{"compound": "rock-salt HfN", "space_group": "Fm3̄m, no. 225", "expt.": "formation enthalpy -88.24 kcal/mol (cubic)", "method": "r²SCAN+rVV10, corrected for spin-orbit coupling", "E_form [eV atom⁻¹]": -1.97}
{"compound": "scheelite SrWO₄", "space_group": "I4₁/a, no. 88", "method": "DFT-HSE06", "theoretical energy band gap [eV]": 6.18}
{"compound": "CsCl-type ScAl", "method": "PET-MAD (a learned potential that was trained on r²SCAN), at its own relaxed structure and not DFT's", "E_form [eV atom⁻¹]": -0.48}
{"compound": "Ce₁₅B₈N₂₅", "space_group": "R3̄c, no. 167", "method": "DFT-r2SCAN", "m_spin(Ce) [μ_B]": 0.61}
{"compound": "rock-salt NaBr", "expt.": "a = 5.9 Å (fcc, 0 K, extrapolated from room temperature to static limit, zero-point motion removed)", "method": "DFT (LDA)", "lattice constant a [angstrom]": 5.783}
{"compound": "InI", "space_group": "Cmcm, no. 63", "system": "using the r2SCAN-rVV10 relaxed structure", "expt.": "electronic permittivity 7.7", "method": "r²SCAN+rVV10 with independent particles and r²SCAN+rVV10's gap", "electronic contribution to the dielectric constant": 9.37}
{"compound": "LuCo₃B₂", "space_group": "P6/mmm, no. 191", "method": "DFT-HSE06", "m_spin(Co) [μ_B]": 1.33}
{"compound": "Na₂Ti₂Sb₂O", "space_group": "I4/mmm, no. 139", "method": "B3LYP", "m_spin(Ti) [μ_B]": 0.75}
{"compound": "DyNiSb", "space_group": "F-43m", "system": "on the r2SCAN structure", "method": "an optimally tuned hybrid", "remark": "4f levels left out", "theoretical direct band gap [eV]": 1.48}
{"compound": "BaGa₄Se₇", "space_group": "Pc, no. 7", "expt.": "band gap 2.64 eV", "method": "revPBE", "theoretical direct band gap [eV]": 1.51}
{"compound": "NH₄Cl", "space_group": "P4̄3m, no. 215", "method": "vdW-DF-cx", "isotropic modulus of rigidity [GPa]": 15.2, "orientation-averaged Young's modulus [GPa]": 38.0, "isotropic Poisson's ratio": 0.253, "single-crystal elastic constant C11 [GPa]": 46.4, "single-crystal elastic constant C12 [GPa]": 15.3, "single-crystal elastic constant C13 [GPa]": 15.3}
{"compound": "post-perovskite CaIrO₃", "expt.": "bulk modulus 181 GPa (single crystal, single-crystal compression to 8 GPa)", "method": "optB86b-vdW", "compression modulus [GPa]": 171}
{"compound": "FeSO₄", "space_group": "Pnma, no. 62", "expt.": "a = 8.704, b = 6.801, c = 4.787 Å (293 K, diffraction, on the paper's own axes)", "method": "PBE0", "lattice constant a [angstrom]": 8.726, "cell length b [angstrom]": 6.852, "lattice parameter c [angstrom]": 4.833}
{"compound": "hexagonal ReB₂", "space_group": "P6₃/mmc, no. 194", "expt.": "bulk modulus 360 GPa (hexagonal ReB2, synchrotron powder XRD in diamond anvil cell)", "method": "revTPSS", "compression modulus [GPa]": 361}
{"compound": "D03 Fe₃Si", "expt.": "Debye temperature 477 K", "method": "optB86b-vdW", "v_L [km/s]": 6.98, "transverse elastic wave velocity [km/s]": 3.70, "θ_D [K]": 549}
{"compound": "CsCl-type CsBr", "space_group": "Pm3̄m, no. 221", "method": "r²SCAN+D3", "cell volume per atom [Å^3/atom]": 39.3}
{"compound": "C14 ScFe₂", "space_group": "P6₃/mmc, no. 194", "expt.": "ScFe2 (Fd-3m): volume 14.53 Å³/atom (diffraction)", "method": "BEEF-vdW", "cell volume per atom [Å^3/atom]": 14.5}
{"compound": "orthorhombic Fe₇C₃", "space_group": "Pnma, no. 62", "expt.": "Fe7C3 (phase not stated): bulk modulus 186 GPa (300 K, ferromagnetic, from 0-7 GPa compression fit, powder X-ray diffraction)", "method": "HSE06+D3", "compression modulus [GPa]": 186}
{"compound": "ceria (CeO2)", "space_group": "Fm-3m", "expt.": "bulk modulus 204 GPa (fluorite, 300 K)", "method": "PBE+D3", "compression modulus [GPa]": 181}
{"compound": "zinc-blende InAs", "space_group": "F-43m", "expt.": "highest zone-centre phonon 221.8 cm⁻¹ (polycrystal, 295 K, micro-Raman)", "method": "RPBE", "remark": "without LO-TO splitting", "ω_max(Γ) [cm⁻¹]": 193}
{"compound": "hauerite (MnS₂)", "expt.": "a = 6.101 Å (pyrite, 301 K, X-ray diffraction)", "method": "PBE+U", "lattice constant a [angstrom]": 6.181}
{"compound": "KV2O4(IO3)3", "space_group": "Ima2", "expt.": "a = 14.136, b = 10.201, c = 8.064 Å (293 K, diffraction, on the paper's own axes)", "method": "revPBE+D3", "lattice constant a [angstrom]": 13.876, "cell length b [angstrom]": 10.330, "lattice parameter c [angstrom]": 7.982}
{"compound": "Sc₅Pb₃", "space_group": "P6₃/mcm, no. 193", "expt.": "formation enthalpy -490 kJ/mol, or -0.635 eV per atom (give or take 0.03, by direct synthesis calorimetry)", "method": "r²SCANh", "E_form [eV atom⁻¹]": -0.62}
{"compound": "scheelite-type PbWO₄", "space_group": "I4₁/a, no. 88", "method": "DFT-PBEsol", "single-crystal elastic constant C33 [GPa]": 95.4, "single-crystal elastic constant C44 [GPa]": 23.6, "single-crystal elastic constant C66 [GPa]": 40.6}
{"compound": "Ba₃Dy₂P₄S₁₆", "space_group": "Pbcn, no. 60", "method": "HSEsol", "remark": "4f levels left out", "theoretical energy band gap [eV]": 3.34}
{"compound": "cotunnite (PbCl2)", "space_group": "Pnma", "expt.": "band gap 4.86 eV (orthorhombic, 5 K, from n=1 and n=2 excitons, assumed hydrogenic, exciton series)", "method": "PBE0", "theoretical direct band gap [eV]": 5.67}
{"compound": "C14 CaMg₂", "expt.": "volume 28.74 Å³/atom (293 K, diffraction)", "method": "r²SCAN0", "cell volume per atom [Å^3/atom]": 28.5}
{"compound": "CaI2", "space_group": "P-3m1", "method": "vdW-DF3-opt2", "cell volume per atom [Å^3/atom]": 39.3}
{"compound": "HgTe", "space_group": "F-43m", "expt.": "formation enthalpy -32.2 kJ/mol (cubic, 298 K)", "method": "OFR2", "E_form [eV atom⁻¹]": -0.16}
{"compound": "Tl₄PbTe₃", "space_group": "I4/mcm, no. 140", "expt.": "a = 8.841 Å (tetragonal)", "method": "r²SCANh", "lattice constant a [angstrom]": 8.946, "lattice parameter c [angstrom]": 13.348}
{"compound": "FeSi-type CoSi", "method": "optB88-vdW", "magnetic moment per atom [μ_B/atom]": 0.00}
{"compound": "zircon-type YbVO₄", "method": "PBE+D3", "remark": "the same as without the splitting, since it is a metal in PBE+D3", "highest Γ-point phonon frequency including LO-TO splitting [cm⁻¹]": 883}